DFT results

DFT (r2SCAN) run on VIr₂NbO₈ in Pm, No. 6 (remark: doubtful: it includes the strain energy of another functional's geometry) finished: formation energy from the elements = -1.88 eV atom⁻¹
DFT (PBE) run on ZrGe₂SiO₈ in Immm, No. 71 finished: atomic volume = 10.2 Å3/atom
MACE-MPA-0 (machine-learned potential) run on Ta7W in Im-3m finished: lowest zone-center optical phonon frequency (negative if imaginary) = 89.31 cm⁻¹
DFT (PBEsol) run on antiperovskite Ca₃PbO, 3 GPa finished: cell parameter a = 4.730 Å, crystallographic density D_x = 5.388 g cm⁻³, nearest-neighbor distance averaged over all atoms = 2.561 Å, shortest O nearest-neighbour distance = 2.365 Å, longest center-to-vertex distance in the O coordination polyhedron = 2.365 Å, volumetric strain = -4.603 % [experiment: Ca3PbO (Pm-3m) at ambient pressure: a = 4.85 Å (single crystal, 295 K, single-crystal X-ray diffraction)]
DFT (PBE) run on BaLa₂TiO₆ in R32, No. 155 (remark: doubtful) finished: shortest Ba nearest-neighbour distance = 2.495 Å, longest center-to-vertex distance in the Ba coordination polyhedron = 2.495 Å
MACE-MPA-0 (machine-learned potential) run on MnCo₃PtNi₃ in P4̄m2, No. 115 finished: Hill shear modulus = 101.5 GPa, VRH Young's modulus = 257.4 GPa, C11 = 271.7 GPa, C12 = 138.1 GPa, C13 = 141.4 GPa, C33 = 276.3 GPa
optB88-vdW run on TaMoS2Te2 in P3m1 finished: atomic volume = 23.3 Å3/atom
hybrid DFT (HSE06) run on Ge₂Sc₂Se₅ in P3̄m1, No. 164 finished: calculated energy band gap = 1.20 eV
MACE-MPA-0 (machine-learned potential) run on WSi3O8 in C2 finished: lowest zone-center optical phonon frequency (negative if imaginary) = 23.78 cm⁻¹
DFT (PBE) run on InGa2Sb3 in I-4m2 (remark: doubtful) finished: Hill shear modulus = 21.82 GPa, VRH Young's modulus = 55.74 GPa, C11 = 72.31 GPa, C12 = 21.87 GPa, C13 = 30.68 GPa, C33 = 63.93 GPa
hybrid DFT (HSE06) run on Li₃AgAuH₅ in Imm2, No. 44 finished: calculated energy band gap = 1.34 eV
WC run on 2H-silicon finished: relative energy E_rel (reference: R3̄ structure) = -109.4 meV atom⁻¹
DFT (PBEsol) run on C40 tantalum disilicide in P6₄22, No. 181, biaxial ε_∥ = -1.5%, (112̄0) plane finished: atomic volume = 14.0 Å3/atom [experiment: unstrained TaSi2 (P6422): volume 14.47 Å³/atom (diffraction)]
DFT (r2SCAN) run on CoCl2, sheet, +0.75% uniaxial strain along a shortest lattice vector finished: maximum site-projected spin moment = 2.630 μ_B, ΔE vs. the undeformed cell = 0.158 meV atom⁻¹, uniaxial stress as force per unit width (positive for tension) = 0.281 N/m
SevenNet-l3i5 (machine-learned potential) run on Sn in Pm-3m, started as R-3m finished: atomic volume = 29.5 Å3/atom [experiment: Sn (I41/amd): volume 27.05 Å³/atom (diffraction)]
PET-OMat-S (machine-learned potential) run on Ta₅Mo₃ in R32, No. 155 finished: bulk elastic modulus = 211 GPa
DFT (PBEsol) run on ScTaIn₂As₂ in F222, No. 22, biaxial ε_∥ = +0.75%, (001) plane finished: cell parameter a = 5.359 Å, lattice parameter b = 9.187 Å, c-axis length = 9.302 Å, crystallographic density D_x = 8.780 g cm⁻³, nearest-neighbor distance averaged over all atoms = 2.790 Å, shortest As nearest-neighbour distance = 2.791 Å
DFT (PBE) run on GaAlN₂ in Cm, No. 8, biaxial ε_∥ = +2.4%, (001) plane finished: longest center-to-vertex distance in the N coordination polyhedron = 2.003 Å, out-of-plane strain normal to (001) = -1.659 %
DFT (LDA) run on calcium nitride bromide (Ca₂NBr) in R3̄m, No. 166, biaxial ε_∥ = +1.5%, (0001) plane finished: atomic volume = 19.7 Å3/atom
DFT (PBEsol) run on SrAlGeH in P3m1, No. 156 finished: cell parameter a = 4.231 Å, c-axis length = 4.842 Å, crystallographic density D_x = 4.163 g cm⁻³, nearest-neighbor distance averaged over all atoms = 2.122 Å [experiment: a = 4.244 Å (powder diffraction)]
DFT (PBEsol) run on Ti₂CN in P4/mmm, No. 123, 2 GPa finished: cell parameter a = 2.996 Å, c-axis length = 4.241 Å, crystallographic density D_x = 5.312 g cm⁻³, nearest-neighbor distance averaged over all atoms = 2.118 Å, shortest N nearest-neighbour distance = 2.118 Å, longest center-to-vertex distance in the N coordination polyhedron = 2.121 Å
HSE06@PBE run on W₂MoO₉ in Cmmm, No. 65 finished: calculated energy band gap = 1.89 eV
DFT (LDA) run on Ba₃SO₆, 2D sheet finished: calculated direct band gap = 2.963 eV
DFT (PBEsol) run on Hf₄N₄Cl₃Br, 2D sheet finished: average in-plane Young's modulus of the sheet = 148.7 N/m
MACE-MPA-0 (machine-learned potential) run on Ti2Nb3N5 in P-6m2, +1.6% biaxial strain in the (0001) plane finished: ΔE vs. the undeformed cell = 11.60 meV atom⁻¹, average in-plane normal stress (+ tensile, − compressive) = 10.79 GPa
LAK run on Zn2PbBi in Pm finished: DOS within ~0.2 eV of E_F = 0.370 states/eV per atom, mean Fermi velocity ⟨v_F⟩ = 9.991 10⁵ m/s
DFT (LDA) run on iron(II) telluride (FeTe) in Cmme, No. 67, biaxial ε_∥ = -1.2%, (001) plane finished: magnetization M = 0.00 μ_B/atom
SevenNet-0 (machine-learned potential) run on ferroelectric lithium niobate, starting from the R3c structure finished: formation energy from the elements = -2.51 eV atom⁻¹ [experiment: formation enthalpy -1342 kJ/mol (rhombohedral, powder, 298 K, oxide melt solution calorimetry with thermochemical cycle)]
DFT (PBE) run on Cu₂InGaO₄ in P3̄m1, No. 164, 12 GPa finished: conduction-band effective mass = 0.46 mₑ
DFT (PBEsol) run on MgCd5S6 in P3m1 finished: lowest zone-center optical phonon frequency (negative if imaginary) = 26.46 cm⁻¹
rigid-ion Morse (force field) run on cubic BTO in Pm3̄m, No. 221, [110] axis strained uniaxially by -2.4% finished: atomic volume = 12.7 Å3/atom [experiment: unstrained BaTiO3 (Pm-3m): volume 12.86 Å³/atom (diffraction)]
PET-OMAD-S (machine-learned potential) run on β-Si3N4 in P63/m finished: atomic volume = 10.5 Å3/atom [experiment: volume 10.42 Å³/atom (diffraction)]